When NbLaSe4 (P-4m2, No. 115) (at 3 GPa) is calculated with GGA-PBEsol, the change in volume is -3.717 %. When W2Mo2Se3Te5 (P3m1) (-0.8% biaxial strain in the (0001) plane) is calculated with GLLB-SC, the mean electron mass is 0.66 electron masses. When zinc-blende CdSe (F-43m) (at 2 GPa) is calculated with GW (G₀W₀@PBE), the theoretical smallest direct gap is 1.362 eV. In experiments on CdSe (sphalerite, F-43m) at ambient pressure, the band gap is 1.7 eV (300 K, direct). When AlSb (aluminum antimonide) (-1.5% uniaxial strain along [001]) is calculated with GGA-PBEsol (remark: without LO-TO splitting), the top optical phonon is 313 cm⁻¹. Experimentally, unstrained AlSb (F-43m) has a highest zone-centre phonon of 319 cm⁻¹ (infrared reststrahlen reflectivity). We ran GGA-PBE on Sn2NiCuAg4 (Pm, No. 6) and found that its energy of formation is 0.04 eV per atom. When InBAsSb (Pmm2, No. 25) is calculated with GGA-PBEsol, the energy of formation is 0.30 eV per atom. We ran GGA-PBEsol on SnGe3O8 (Cmmm) (+1.2% uniaxial strain along [010]) and found that its hole mass (harmonic mean over directions) is 1.372 m_e, its energy relative to the unstrained cell is 1.671 meV/atom and its uniaxial stress, positive in tension is 4.682 GPa. We ran MACE-MPA-0 (machine-learned potential) on AlNbO4 (aluminum niobate) (Pnc2, No. 30) and found that its volume is 10.5 Å³ per atom. We ran GGA-PBE on ScGe2SbTe5 (P3m1, No. 156) (-1.5% biaxial strain in the (0001) plane) and found that its mean electron mass is 0.55 electron masses. We ran DFT-LDA on SnMnIn2Te4 (I-42m, No. 121) (+0.8% biaxial strain in the (001) plane) and found that its net moment is 0.00 μB per atom. We ran r²SCAN on Ba2FeNbO6 (Amm2) (+1.6% biaxial strain in the (001) plane) and found that its net moment is 0.47 μB per atom. We ran GGA-PBE on a sheet of WMoTe4 (+2.4% biaxial strain in its plane) and found that its electron affinity is 4.02 eV. We ran GGA-PBE on cubic perovskite STO (at 1.5 GPa) and found that its theoretical band gap is 1.92 eV. Experiment gives SrTiO3 (perovskite, Pm-3m) at ambient pressure a band gap of 3.25 eV (ellipsometry). When IrNiCl6 (C2, No. 5) (-1.5% uniaxial strain along [100]) is calculated with PBE+D3(BJ), the net moment is 0.13 μB per atom. When Cs3BrI2 (C2/m, No. 12) (+3% biaxial strain in the (010) plane) is calculated with HSE06@PBE, the theoretical band gap is 4.72 eV. We ran PBE0 on AgLiSe (P4/nmm, No. 129) (+2% biaxial strain in the (001) plane, other dimensions held) and found that its theoretical smallest direct gap is 2.410 eV.